Compound & Symmetry & Theory & Calculated band gap [eV] & lab value \\
\hline
copper germanate (CuGeO3) & #148 & HSE06 & 4.3 & band gap = 3.47 eV (dehydrated dioptase type, powder, 300 K, UV-VIS reflectance) \\
WMoNiRu & #47 & r²SCAN & 0.0 & - \\